Calculated properties

formula	symmetry	case	experiment	method	remark	average volume per atom [Å³ per atom]
Sc6 Si1 Sn2 Te3	C2/m	external pressure of 1 GPa	-	HSEsol+SOC	-	24
ordered Mo2Si0.25Ge0.75	P422	-	-	r2SCAN+SOC	-	15
Sc2MnRu3Si4	C222	-	-	PBEsol	doubtful: it relaxed to a cell whose proportions differ from the given one's by over 8%	15
ordered Cd0.5Zn0.5S	R3m	-	-	PBEsol	-	22
rubidium hydrosulfide	Cmcm	-	-	SevenNet-l3i5 (machine-learned potential)	-	28
ZrPtZnIn	F-43m	-	-	r²SCAN	-	18
Mo1 N4 Ti2 V1	P-6m2	-	-	PET-OMAD-S (machine-learned potential)	-	9
KRbPdO2	C2/m	-	-	TM	-	17
O1 Se1 Te1	P21/m	-	-	BEEF-vdW	doubtful: it relaxed to a cell whose proportions differ from the given one's by over 8%	25
Al2 Ga1 N3	Immm	external pressure of 6 GPa	-	PBEsol	-	8
Nb1 Rh1	P4/mmm	-	volume 15.38 Å³/atom (diffraction)	LDA	-	15
ordered Cd0.5Zn0.5SiAs2	I-4	-1% equibiaxial strain in (100)	-	PET-MAD-S 1.6 (machine-learned potential)	-	22
Ge2Zn3O5	Cm	-	-	r2SCAN+rVV10	-	13
MoNi2	Cmcm	-	-	HSE06	-	12
Ga2AlIn2Sb5	R3m	-	-	r²SCAN	-	31
La2 Rh1	R-3m	-0.8% equibiaxial strain in (0001)	-	PET-MAD-S 1.6 (machine-learned potential)	-	31